Formula	Symmetry	Case	Method	Remark	Average volume per atom [Å^3/atom]	lab value
CuAuAgIn	F-43m	-	BLYP	-	19.1	-
Li2MgI4	Cmmm, orthorhombic	-	hybrid DFT (HSE06)	-	30.8	-
TiIrSi	Pnma, orthorhombic	-0.5% uniaxial strain along [001]	DFT (r2SCAN)	-	14.5	-
TaNO2F6	C2/m, monoclinic	-	SevenNet-l3i5+D3(BJ) (machine-learned potential)	doubtful: it relaxed to a cell whose proportions differ from the given one's by over 8%	15.4	-
Co3Ag4Cu5	P3m1, trigonal	-	HSE12s	-	14.7	-
In4Ga2P5As	P3m1, trigonal	-	GFN1-xTB (tight binding)	-	25.0	-
L10 CoPt	P4/mmm	-0.75% biaxial strain in the (001) plane	OFR2	-	12.9	unstrained CoPt (P4/mmm): volume 13.34 Å³/atom (diffraction)
Al3PtCu	R3m, rhombohedral	at 2.5 GPa	CHGNet 0.3.0 (machine-learned potential)	-	14.7	-
HgSbP	R3m, rhombohedral	-	OFR2	doubtful: it relaxed to a cell whose proportions differ from the given one's by over 8%	28.0	-
CsAg2P	I41/amd	-	MACE-MPA-0 (machine-learned potential)	doubtful: it relaxed to a cell whose proportions differ from the given one's by over 8%	38.4	-
MgCd7S4Se4	P3m1, trigonal	-	DFT (r2SCAN)	-	26.9	-
Cs2RbCuF6	Fm-3m, cubic	-	DFT (PBEsol)	-	18.8	-
K3Mg2F7	I4/mmm, tetragonal	-3% biaxial strain in the (001) plane	DFT (PBEsol)	-	13.3	-
CdAg3	Pnma, orthorhombic	-	SOGGA	-	17.1	-
C16F8I2	P2_1/c, monoclinic	at 4 GPa	r2SCAN+D3(BJ)-ATM	-	12.6	C16F8I2 (P21/c) at ambient pressure: volume 15.33 Å³/atom (123 K, diffraction)
Sr4Au3Sb	I4/mmm, tetragonal	-	PET-MAD-S 1.6 (machine-learned potential)	-	29.0	-
C4H5NO3	P2_12_12_1, orthorhombic	at 1 GPa	SevenNet-0+D3(BJ) (machine-learned potential)	doubtful: it relaxed to a cell whose proportions differ from the given one's by over 8%	8.5	C4H5NO3 (P212121) at ambient pressure: volume 9.60 Å³/atom (295 K, diffraction)
ZrTe	I4_1md, tetragonal	-	PET-OMat-S (machine-learned potential)	-	24.3	ZrTe (P-6m2): volume 23.68 Å³/atom (diffraction)
LuBr3	P6_3/m, hexagonal	-	DFT (r2SCAN)	-	34.8	-
Zr4Ta2SiC4	C2/m, monoclinic	at 2 GPa	DFT (r2SCAN)	-	14.5	-
ZrS	P4/nmm, tetragonal	-3% biaxial strain in the (110) plane	GFN1-xTB (tight binding)	-	19.3	unstrained ZrS (P4/nmm): volume 19.88 Å³/atom (diffraction)
GeI3	R-3, rhombohedral	-1.5% biaxial strain in the (10-10) plane	PBEsol+D3	-	37.8	-
Fe7Si	I4/mmm	-	BEEF-vdW	-	11.5	-
Hf2NbMo3	R-3m	+2% biaxial strain in the (0001) plane	DFT (PBEsol)	-	18.3	-